First-principles data

Compound; Space group; System; Functional; Remark; Result; measured
YNiSiN; P4/nmm, no. 129; constrained to the LaNiSiN lattice; PBEsol; -; "basal-plane resistivity due to electron-phonon scattering at room temperature 31.66 uOhm cm; ρc (phonon-limited, 300 K) 66.77 uOhm cm; e-ph coupling constant 0.458; electron mean free path at room temperature 4.532 nm"; -
Ti2PtN; R-3m; -; HSE06; -; "density of states N(E) averaged over approximately EF ± 0.2 eV 0.406 states/eV per atom; ⟨vF⟩ 4.797 10⁵ m/s"; -
InAsS₄; I4̄, no. 82; -; PET-OMat-S (machine-learned potential); without LO-TO splitting; highest Γ-point phonon frequency 391 cm⁻¹; -
CoAl4; I4/mmm; +3.38% shear strain between [110] and [001]; optB88-vdW; -; density of states N(E) averaged over approximately EF ± 0.2 eV 0.423 states/eV per atom; -
InAl5N6; P31m; -; PET-OMAD-S (machine-learned potential); -; volume 11 Å³ per atom; -
ordered Sr₀.₅Ca₀.₅F₂; I4₁/amd, no. 141; -; PBEsol; without LO-TO splitting; highest Γ-point phonon frequency 370 cm⁻¹; -
InAl₂N₃; P3̄m1, no. 164; -; rMS-RPBEl; -; volume 10 Å³ per atom; -
C₂F₆O₃; P1̄, no. 2; pressure: 1.5 GPa; HSE06+D3(BJ); without LO-TO splitting; highest Γ-point phonon frequency 1332 cm⁻¹; -
Mg₂GeSe₄; Fd3̄m, no. 227; pressure: 1.5 GPa; HSE06; -; calculated band-gap energy 0.2 eV; Mg2GeSe4 (orthorhombic, Pnma) at ambient pressure: band gap = 2.02 eV (single crystal)
K₂MgGeS₄; I4̄2m, no. 121; -; MACE-MPA-0 (machine-learned potential); -; "C44 9.66 GPa; isotropic Poisson ratio (VRH) 0.275; aggregate compressional wave velocity VP 4.264 km s⁻¹; aggregate shear-wave velocity VS 2.377 km s⁻¹; Debye temperature ΘD from the average sound velocity 269.8 K"; -
Cu₂CdCl₄; P4̄2m, no. 111; -; r2SCAN+D3(BJ); without LO-TO splitting; highest Γ-point phonon frequency 278 cm⁻¹; -
Sr₂CrO₂Cl₂; I4/mmm, no. 139; -; r2SCAN; not the ground state; "crystal density 4.298 g/cc; mean nearest-neighbor separation 2.441 Å; lattice constant a 4.037 Å; cell length c 15.65 Å; average Cr-site bond length (4 nearest neighbors) 2.019 Å"; -
ordered Sn₀.₇₅Ge₀.₂₅O₂; R3̄, no. 148; -; PET-OMat-S (machine-learned potential); -; volume 11 Å³ per atom; -
scheelite-type YVO₄; I4₁/a, no. 88; -3% biaxial strain parallel to (100); r2SCAN+D3(BJ); -; volume 11 Å³ per atom; unstrained YVO4 (I41/amd): volume = 13.28 Å³/atom (diffraction)
NaAlNH; P63mc; -; PET-OMat-S (machine-learned potential); -; compression modulus 79 GPa; -
CaYPt₂; P4/mmm, no. 123; +0.75% uniaxial strain parallel to [001]; LDA; -; calculated band-gap energy 0.0 eV; -